Simulation summary

formula & symmetry & system & measured & functional & result \\
\hline
lanthanum cobalt silicide (La2Co2Si) & No. 166 & - & - & MACE-MPA-0 (machine-learned potential) & average volume per atom 22.8 Å³/atom \\
zirconium boride (ZrB12) & No. 225 & +2.4% biaxial strain parallel to (111) & unstrained ZrB12 (Fm-3m): a = 7.408 Å; unstrained ZrB12 (UB12 type, Fm-3m): density 3.7 g/cm³ (theoretical, from lattice) & r²SCAN & lattice parameter along the a axis 7.500 angstrom; density 3.480 g cm⁻³; mean nearest-neighbor separation 1.788 angstrom; shortest Zr nearest-neighbour distance 2.765 angstrom; longest Zr bond length in the first coordination shell 2.806 angstrom; out-of-plane strain normal to (111) -0.434 % \\